[DFT-PBE] GaInAsSb [R3m]: density of states N(E) averaged over approximately E_F ± 0.2 eV = 0.115 states/eV per atom
[PBE0@PBE] CdI2-type HfS₂, 2D sheet, 1-layer slab: theoretical minimum vertical band gap = 3.822 eV
[DFT (LDA)] YGe₂SbTe₅ [#156], neutral vacant Te site (VTe) (next to 6 Ge), pure-element reservoirs, 36-atom supercell (remark: doubtful: it includes the strain energy of another functional's geometry): formation energy = 2.86 eV
[DFT-r2SCAN] CdZn₃S₂Se₂ [#156] (remark: doubtful: it includes the strain energy of another functional's geometry): enthalpy of formation = -0.84 eV/atom
[DFT-PBEsol] K₄ZnAs₂ [#166], neutral vacant K site (VK) (10-fold site), pure-element reservoirs, 28-atom supercell: formation energy = 1.78 eV
[HSE06@PBE] 8H-ZnS, neutral vacant S site (VS) (site 3 of 4), supercell of 48 atoms: theoretical width of the largest electronic gap close to E_F = 2.920 eV, theoretical HOMO-LUMO gap = 2.920 eV [experiment: undoped ZnS (8H, P63mc): band gap 3.83 eV]
[DFT-PBEsol] rhombohedral GeTe, neutral vacant Ge site (VGe), 32-atom simulation cell, +1% equibiaxial strain parallel to (0001): mean outward displacement of first-shell atoms from the defect site = 0.013 Å, largest displacement of a host atom = 0.111 Å
[DFT (LDA)] ordered InSe₀.₅S₀.₅ [#6], 2D sheet, 1-layer slab: ionization energy = 6.15 eV
[MACE-MPA-0 (machine-learned potential)] Mg4InSb [R-3m], (11-20) surface, 7.1 Å film: specific surface energy = 0.48 J/m²
[WC] In₂AlAsSb₂ [#156]: theoretical HOMO-LUMO gap = 0.000 eV
[SevenNet-l3i5 (machine-learned potential)] HfGeN₂O [#9], (0 1 0) surface plane, film thickness 12.5 Å: specific surface energy = 1.21 J/m²
[DFT-PBEsol] Mg₂CdZnTeSO₂ [#6]: bulk modulus K = 41 GPa
[DFT-PBE] CsKBr2 [R-3m], (11-20) surface, 9.9 Å film: ionization energy = 5.45 eV
[DFT-PBEsol] RbYCdN₂ [#16]: a-axis length = 5.894 Å, unit-cell edge length b = 6.119 Å, lattice parameter c = 6.680 Å, calculated density = 4.339 g/cc, nearest-neighbor distance averaged over all atoms = 2.473 Å, mean Rb–neighbor distance (6 nearest neighbors) = 3.263 Å
[DFT-PBEsol] Ga₂NAs [#160], (112̄0) surface plane, film thickness 3.6 Å: nearest-neighbor distance averaged over all atoms = 1.991 Å, film thickness t from the outermost nuclear positions = 2.841 Å, shortest interatomic contact = 1.854 Å
[DFT-PBE] ordered Zr₀.₅Ti₀.₅O₂ [#12], (0 0 1) surface plane, film thickness 14.5 Å: theoretical E_gap = 2.87 eV [experiment: bulk Zr0.5Ti0.5O2 (alloy, Pbcn): band gap 3.65 eV (diffuse reflectance at room temperature)]
[DFT-PBE] ordered Ga₀.₈Al₀.₂As [#82]: atomic volume = 23.9 Å3/atom
[PET-MAD-S 1.6 (machine-learned potential)] ordered Hf₀.₂₅Ti₁.₇₅N [#38], neutral vacant Ti site (VTi) (site 3 of 4), pure-element reservoirs, 24-atom supercell: formation energy = 3.69 eV
[r2SCAN+D3(BJ)] ordered InTe₀.₅Se₀.₅ [#160]: hole effective mass (harmonic mean over directions) = 0.193 mₑ
[DFT (LDA)] NaCl-type VO: a-axis length = 4.091 Å, calculated density = 6.493 g/cc, nearest-neighbor distance averaged over all atoms = 2.046 Å, mean O–neighbor distance (6 nearest neighbors) = 2.046 Å [experiment: a = 4.08 Å (NaCl type, 298 K), density 5.758 g/cm³ (rock-salt, 287 K)]
[WC] TiMo [#65], (0 1 0) surface plane, film thickness 6.9 Å: electron work function = 4.74 eV
[DFT (LDA)] cubic AlP: theoretical E_gap = 1.42 eV [experiment: band gap 2.45 eV (300 K, indirect)]
[DFT-r2SCAN] Cd [#139], (1 0 0) surface plane, film thickness 13.4 Å: electron work function = 3.91 eV [experiment: Cd (hexagonal close packed, P63/mmc): work function 4.22 eV]
[DFT-r2SCAN] ZrO₂ [#137], (1 0 0) surface plane, film thickness 3.6 Å: ionization energy = 6.43 eV
[DFT-PBE] L10 MnGa [#123], (1 1 0) surface plane, film thickness 15.3 Å: specific surface energy = 1.38 J/m²
[PET-OMat-S (machine-learned potential)] ordered MgSe₀.₅S₀.₅ [#123]: frequency of the highest optical mode at Γ in the computed cell = 252.4 cm^-1, enthalpy of mixing ΔH_mix from the Fm3̄m end members MgS and MgSe = 22.70 meV atom⁻¹
[PBE+D3(BJ)] HfZrSe₂Te₂ [#6], 2D sheet, number of layers: 3 (remark: doubtful): electron work function = 4.91 eV
[DFT-PBEsol] Bi2Se3 [Pnma], (100) surface, 11.7 Å film: nearest-neighbor distance averaged over all atoms = 2.766 Å, film thickness t from the outermost nuclear positions = 11.24 Å, shortest interatomic contact = 2.675 Å
[DFT-r2SCAN] SnSiGe₄N₈ [#6]: direction-averaged optical dielectric constant = 4.881, directionally averaged long-wavelength refractive index = 2.209
[r2SCAN+D3(BJ)] 3R-MoS₂ [#160], 2D sheet, number of layers: 3: theoretical E_gap = 1.09 eV
[optB88-vdW] PtPdTe₂Se₂ [#6], 2D sheet, number of layers: 2: density of states N(E) averaged over approximately E_F ± 0.2 eV = 0.320 states/eV per atom
[DFT (LDA)] Li₂Zn₂AsP [#115]: theoretical E_gap = 0.76 eV